Task: estimate the DFT (r2SCAN) result for Cs6Sn2Bi5Sb (P1).
Answer: volume 47.9 Å3/atom

Task: estimate the SevenNet-l3i5 (machine-learned potential) result for TaFeCo2As2 (Pmc21).
Answer: volume 13.3 Å3/atom

Q: What does DFT-PBEsol give for W3CrB4 (Imm2)?
A: The volume is 9.8 Å3/atom.

Task: estimate the MACE-MPA-0 (machine-learned potential) result for TiRuIr2O8 (Imm2).
Answer: volume 11.0 Å3/atom

Task: estimate the PET-OMat-S (machine-learned potential) result for AlB2-type TaB2 (P6/mmm).
Answer: volume 9.2 Å3/atom
Experimentally, it has a volume of 8.90 Å³/atom (diffraction).

Task: estimate the DFT-PBEsol result for NiAuIn4 (P4/mmm).
Answer: volume 21.1 Å3/atom

Task: estimate the r²SCAN+rVV10 result for α-cristobalite GeO2.
Answer: volume 14.0 Å3/atom
When GeO2 (P42/mnm) is measured, the volume is 9.21 Å³/atom (diffraction).

Q: What does r²SCAN+SOC give for Sc9Bi3C2N (P-3m1)?
A: The volume is 18.6 Å3/atom.

Task: estimate the PET-OMAD-S (machine-learned potential) result for Ca4Al2N (I41/amd).
Answer: volume 23.2 Å3/atom

Q: What does PET-OMat-S (machine-learned potential) give for KFeAgF6 (C2)?
A: The volume is 17.5 Å3/atom.

Q: What does DFT-PBEsol give for Hf2WSi2 (P4/mbm)?
A: The volume is 16.3 Å3/atom.

Task: estimate the PET-MAD-S 1.6 (machine-learned potential) result for Ba3OsRu2Rh3P6 (F222).
Answer: volume 20.1 Å3/atom